In the lab, InBi (P4/nmm) shows a volume of 29.88 Å³/atom (diffraction).
Task: estimate the PBEsol result for InBi (Fm-3m, #225).
Answer: mean atomic volume 29.7 Å^3/atom

Task: estimate the PBEsol result for SrGeH6 (Fm-3m, #225).
Answer: mean atomic volume 16.3 Å^3/atom

Task: estimate the r2SCAN result for Y2Pt3PdGa2 (P3m1).
Answer: mean atomic volume 18.7 Å^3/atom

Q: What does rev-vdW-DF2 give for In4SeS3 (Cm, #8)?
A: The mean atomic volume is 27.6 Å^3/atom.

Q: What does PET-OMat-S (machine-learned potential) give for Ti2VIr2CoAl2 (P-4m2, #115) (P-4m2 configuration, 100% heteroatomic pairs)?
A: The mean atomic volume is 14.1 Å^3/atom.

Task: estimate the PBEsol result for TiCo (Pm-3m, #221) (-2% isotropic strain within the (110) plane).
Answer: mean atomic volume 12.5 Å^3/atom

Q: What does HSE06 give for LiAuZn2Ge (I4mm, #107)?
A: The mean atomic volume is 17.7 Å^3/atom.

When SrSnO3 (Pnma) is measured, the volume is 13.13 Å³/atom (diffraction).
Q: What does rigid-ion Morse (force field) give for SrSnO3 (Imma, #74)?
A: The mean atomic volume is 13.4 Å^3/atom.

Task: estimate the PBEsol result for Ta6HfRu (Pmmm).
Answer: mean atomic volume 17.4 Å^3/atom

Q: What does PET-OMat-S (machine-learned potential) give for CsTlLi2Br4 (I-42m, #121)?
A: The mean atomic volume is 35.8 Å^3/atom.

Q: What does HSE06 give for HfCr3Al2C2 (P3m1)?
A: The mean atomic volume is 12.0 Å^3/atom.

Q: What does EAM (force field) give for Ti5Mo4 (P-3m1, #164) (-1.2% isotropic strain within the (10-10) plane)?
A: The mean atomic volume is 16.4 Å^3/atom.